Computed values

## Mg4RhAu (P4/mmm), on the lattice of Mg4RhCu
WC results
density of states within about 0.2 eV of the Fermi level: 0.264 states/eV per atom

## LaAgMgIn<sub>4</sub> (P4/mmm)
HSE06 hybrid DFT results
density of states within about 0.2 eV of the Fermi level: 0.390 states/eV per atom

## Sc3Ag2Zn (P4/mmm)
r2SCAN meta-GGA results
density of states within about 0.2 eV of the Fermi level: 0.726 states/eV per atom
shear modulus (Hill average): 39.71 GPa
Young's modulus (Hill average): 103.3 GPa
elastic constant C11: 120.0 GPa
elastic constant C12: 66.97 GPa
elastic constant C13: 71.41 GPa

## Mo<sub>2</sub>Ru<sub>3</sub>Ag<sub>2</sub>Rh (Amm2), on the lattice of Mo2Ru3Ir2Rh
r2SCAN meta-GGA results
density of states within about 0.2 eV of the Fermi level: 0.662 states/eV per atom

## Lu2Mn3NiGa4 (C222)
v2-sregTM results
remark: not the ground state
density of states within about 0.2 eV of the Fermi level: 0.640 states/eV per atom
spin polarisation near the Fermi level: -32.67 %
largest spin moment on one atom: 2.795 μB

## Rb<sub>2</sub>PdF<sub>5</sub> (P4/mmm)
HSE06 hybrid DFT results
density of states within about 0.2 eV of the Fermi level: 0.055 states/eV per atom
shear modulus (Hill average): 10.71 GPa
Young's modulus (Hill average): 27.62 GPa
elastic constant C11: 33.79 GPa
elastic constant C12: 5.70 GPa
elastic constant C13: 9.37 GPa

## Zr<sub>2</sub>SnN (R3m)
LDA+SOC results
density of states within about 0.2 eV of the Fermi level: 0.404 states/eV per atom
mean Fermi velocity: 5.951 10⁵ m/s

## Zr2CoNi (P21/m)
DFT-LDA results
density of states within about 0.2 eV of the Fermi level: 0.789 states/eV per atom

## Cd5Cu (Pmmm)
r2SCAN+D4+SOC results
density of states within about 0.2 eV of the Fermi level: 0.273 states/eV per atom

## ordered Sn<sub>0.125</sub>Si<sub>0.375</sub>Ge<sub>0.5</sub> (P3m1)
GFN1-xTB (tight binding) results
density of states within about 0.2 eV of the Fermi level: 0.089 states/eV per atom

## B1 hafnium mononitride, +0.8% uniaxial strain along [111]
r2SCAN+SOC results
density of states within about 0.2 eV of the Fermi level: 0.291 states/eV per atom
mean Fermi velocity: 11.01 10⁵ m/s
Drude plasma energy (mean over directions): 9.159 eV
Drude plasma energy (in the basal plane): 9.165 eV
Drude plasma energy (along c): 9.147 eV
resistivity times mean free path, ρλ (mean over directions): 6.789 10⁻¹⁶ Ω m²
expt.: HfN (Fm-3m): plasma energy = 7.3 eV (film, 295 K, Drude-Lorentz fit to published optical spectra), plasma energy = 8.09 eV (film, 295 K, Drude-Lorentz fit to published optical spectra)

## MoTi<sub>3</sub>N<sub>4</sub> (Pmmm)
MS-PBEl results
density of states within about 0.2 eV of the Fermi level: 0.486 states/eV per atom

## Co<sub>4</sub>Ga<sub>3</sub>Ge (P4/mmm), +0.5% uniaxial strain along [110]
HSE12s results
density of states within about 0.2 eV of the Fermi level: 0.347 states/eV per atom
spin polarisation near the Fermi level: -41.04 %
largest spin moment on one atom: 2.008 μB
energy relative to the unstrained cell: 0.005 meV/atom
uniaxial stress, positive in tension: 0.108 GPa

## Ni2CuSn (P63/mmc)
HSE06 hybrid DFT results
density of states within about 0.2 eV of the Fermi level: 0.397 states/eV per atom

## ordered Mo<sub>0.5</sub>W<sub>1.5</sub>Ta (Amm2)
HSE06 hybrid DFT results
density of states within about 0.2 eV of the Fermi level: 0.379 states/eV per atom

## SnSi3 (P-6m2), -0.5% uniaxial strain along [0001]
mBEEF results
density of states within about 0.2 eV of the Fermi level: 0.061 states/eV per atom
energy relative to the unstrained cell: 0.298 meV/atom
uniaxial stress, positive in tension: -0.928 GPa